Computed values

1. Ge-IV, under 4 GPa: DFT (r2SCAN) cell volume per atom 20.1 Å³ per atom; vs observed: Ge (Fd-3m) at ambient pressure: volume = 22.64 Å³/atom (298 K, diffraction)
2. ScZr3Si4 (Imm2), (001) biaxial strain, ε = +2%: DFT (PBE) cell volume per atom 18.3 Å³ per atom
3. FePd (R-3m), (10-10) biaxial strain, ε = -1%: PET-OMat-S (machine-learned potential) cell volume per atom 13.7 Å³ per atom
4. ordered Sn0.25Ge0.5Si0.25O2 (C2/m), (001) biaxial strain, ε = +1%: rigid-ion Morse (force field) cell volume per atom 9.8 Å³ per atom
5. Ba2SiVS6 (P-3m1): MACE-MPA-0 (machine-learned potential) cell volume per atom 22.5 Å³ per atom
6. GeSi3O8 (P321), P321 order with 12% unlike pairs: DFT (r2SCAN) cell volume per atom 16.2 Å³ per atom
7. Heusler TiRu2Al (Fm-3m): MACE-MPA-0 (machine-learned potential) cell volume per atom 14.3 Å³ per atom
8. ordered Ga0.5Al0.5P (P3m1), under 4 GPa: DFT (PBEsol) cell volume per atom 19.4 Å³ per atom
9. TiSiC2 (P3m1): DFT (PBE) cell volume per atom 11.8 Å³ per atom
10. NbZr2O6 (P-3m1): PET-OMat-S (machine-learned potential) cell volume per atom 11.0 Å³ per atom
11. Na4MgAu (I422): DFT (PBEsol) cell volume per atom 27.6 Å³ per atom
12. CsPbCl3 (R3m), (0001) biaxial strain, ε = -1%: DFT (PBEsol) cell volume per atom 35.4 Å³ per atom; vs observed: unstrained CsPbCl3 (Pm-3m): volume = 35.22 Å³/atom (diffraction)
13. vacancy-ordered double perovskite K2SnBr6 (Fm-3m): DFT (LDA) cell volume per atom 29.9 Å³ per atom
14. Ti3Nb2N5 (R-3m), (10-10) biaxial strain, ε = +0.8%: PET-OMAD-S (machine-learned potential) cell volume per atom 9.9 Å³ per atom
15. SeMoO6 (P4/mmm): PBEsol+U cell volume per atom 12.8 Å³ per atom
16. TaVO5 (I4mm): DFT (PBE) cell volume per atom 17.4 Å³ per atom; vs observed: TaVO5 (Pnma): volume = 16.19 Å³/atom (diffraction)